Computed values

crystal, symmetry, case, method, volume [Å³ per atom], experiment
rock-salt GeSe, Fm-3m, -, PBE, 23, GeSe (Pnma): volume 22.57 Å³/atom (diffraction)
Ba-Ag-Bi compound BaAgBi, #194, -, MACE-MPA-0 (machine-learned potential), 34, "volume 32.17 Å³/atom (293 K, diffraction)"
zinc-blende GaAs, #216, biaxially strained by -2.4% in the (001) plane, PW91, 23, unstrained GaAs (F-43m): volume 22.59 Å³/atom (diffraction)
Ga4PAs3, #160, -4.5% [0001] uniaxial strain, PET-OMAD-S (machine-learned potential), 21, -
hafnium titanium vanadium oxide (HfTiV2O8), #35, +1.2% [100] uniaxial strain, MACE-MPA-0 (machine-learned potential), 11, -
potassium silver sulfide (K5AgS3), #189, -, r2SCAN+rVV10, 32, -
Ge3Sn, #186, -, PET-OMat-S (machine-learned potential), 27, -
CuSbC2O6, R-3, at 3 GPa, PET-MAD-S 1.6 (machine-learned potential), 11, -
titanium scandium aluminum oxide (TiScAl2O6), #146, -, PBEsol, 10, -
hexagonal close-packed Ru, -, pressurized to 2 GPa, EAM (force field), 14, Ru (P63/mmc) at ambient pressure: volume 13.55 Å³/atom (diffraction)
cubic RbPbBr3, -, pressurized to 2 GPa, PBE, 39, -
Na2Ca2SbAs, #25, -, PBE, 29, -
copper indium selenide (CuInSe2), #194, -, r2SCAN+D4, 26, CuInSe2 (I-42d): volume 24.29 Å³/atom (diffraction)
indium lithium oxide (InLiO), #123, -, PW91, 14, -
SiGe, #194, -, PW91, 19, -
Ag-In-Sn compound Ag9InSn2, #187, -, PET-OMat-S (machine-learned potential), 20, -
FePd6Au, P4/mmm, +1.5% biaxial strain in the (110) plane, EAM (force field), 15, -
strontium barium ruthenium oxide (SrBaRu2O6), #123, biaxially strained by -1.5% in the (001) plane, MACE-MPA-0 (machine-learned potential), 13, -
TaCoAl2, Fmmm, +1.6% uniaxial strain along [010], PBEsol, 14, -
cotunnite-type SnCl2, -, biaxially strained by +3% in the (100) plane, rev-vdW-DF2, 27, unstrained SnCl2 (Pnma): volume 26.49 Å³/atom (diffraction)
sodium nickel vanadium fluoride (NaNiVF6), #102, -, PBE+U, 13, -
GeSiO4, #1, "C2 ordered phase, 75% dissimilar pairs", PBE, 16, -
AgCuAl3, Cm, +0.8% uniaxial strain along [100], LDA, 15, -
vanadium oxide (VO), #139, pressurized to 2 GPa, rSCAN, 10, VO (Fm-3m) at ambient pressure: volume 8.57 Å³/atom (diffraction)